Computed values

Within PET-OMAD-S (machine-learned potential), antiperovskite Sc<sub>3</sub>BPb is found to have an average volume per atom of 20 Å³ per atom. As measured, it has a volume of 19.75 Å³/atom (diffraction).
CaMg<sub>2</sub>As<sub>2</sub> in P-3m1 was studied in DFT (r2SCAN), where its average volume per atom equals 23 Å³ per atom. As measured, it has a volume of 23.26 Å³/atom (diffraction).
Within DFT (LDA), β-LiPb in Pm-3m is found to have an average volume per atom of 21 Å³ per atom. Measurements on it find a volume of 21.84 Å³/atom (diffraction).
Within PET-OMAD-S (machine-learned potential), MgCd3Te4 in P-43m is found to have an average volume per atom of 34 Å³ per atom.
NaN3 in R-3m (at 1.5 GPa) was studied in PET-OMAD-S (machine-learned potential), where its average volume per atom equals 14 Å³ per atom.
Within PET-OMat-S (machine-learned potential), CsCl-type ScCd is found to have an average volume per atom of 22 Å³ per atom.
Within DFT-PBEsol, ScYAl<sub>2</sub>N<sub>4</sub> in P4mm is found to have an average volume per atom of 11 Å³ per atom.
Within DFT (r2SCAN), TiRuAl2 in F-43m is found to have an average volume per atom of 14 Å³ per atom.
Within DFT-PBE, rocksalt HfC (+0.5% biaxial strain in the (110) plane) is found to have an average volume per atom of 13 Å³ per atom.
Within PET-OMAD-S (machine-learned potential), CaCd<sub>2</sub>P<sub>2</sub> in P-3m1 is found to have an average volume per atom of 22 Å³ per atom. Measurements on it find a volume of 22.28 Å³/atom (diffraction).
ZrHf<sub>2</sub>C<sub>3</sub> in P-3m1 was studied in DFT (r2SCAN), where its average volume per atom equals 13 Å³ per atom.
CaF2-type PtAl<sub>2</sub> (+2.4% biaxial strain in the (110) plane) was studied in DFT (r2SCAN), where its average volume per atom equals 17 Å³ per atom. When unstrained PtAl2 (Fm-3m) is measured, the volume is 17.20 Å³/atom (diffraction).
B2 YZn was studied in DFT-PBEsol, where its average volume per atom equals 22 Å³ per atom. In the lab, it shows a volume of 22.90 Å³/atom (diffraction).
Within r²SCAN+SOC, TiWIrCu in P4mm is found to have an average volume per atom of 14 Å³ per atom.
Within DFT (r2SCAN), perovskite CdCsF3 is found to have an average volume per atom of 18 Å³ per atom.
RuIr in P-3m1 was studied in PET-OMAD-S (machine-learned potential), where its average volume per atom equals 14 Å³ per atom.
Within revPBE, hexagonal CdSe (at 3 GPa) is found to have an average volume per atom of 29 Å³ per atom. As measured, CdSe (P63mc) at ambient pressure has a volume of 28.05 Å³/atom (diffraction).
Within DFT (r2SCAN), SrCdSi in P-6m2 is found to have an average volume per atom of 27 Å³ per atom.
ordered Zn<sub>0.5</sub>Hg<sub>0.5</sub>Se in P-4m2 was studied in Stillinger-Weber (force field), where its average volume per atom equals 25 Å³ per atom.
gamma-MoC in P-6m2 was studied in DFT-PBEsol, where its average volume per atom equals 10 Å³ per atom.
LaSi<sub>2</sub>Ge<sub>2</sub> in P-3m1 was studied in DFT-PBEsol, where its average volume per atom equals 21 Å³ per atom.
HgBr<sub>2</sub> in R-3m was studied in PET-OMAD-S+D3(BJ) (machine-learned potential), where its average volume per atom equals 27 Å³ per atom. As measured, HgBr2 (Cmc21) has a volume of 32.73 Å³/atom (diffraction).
Within DFT (r2SCAN), NaCl-type ScSb is found to have an average volume per atom of 25 Å³ per atom. In experiments on it, the volume is 25.14 Å³/atom (diffraction).
Within SCC-DFTB (tight binding), cubic diamond (C) (-0.8% biaxial strain in the (001) plane) is found to have an average volume per atom of 6 Å³ per atom. In experiments on unstrained C (Fd-3m), the volume is 5.67 Å³/atom (323 K, diffraction).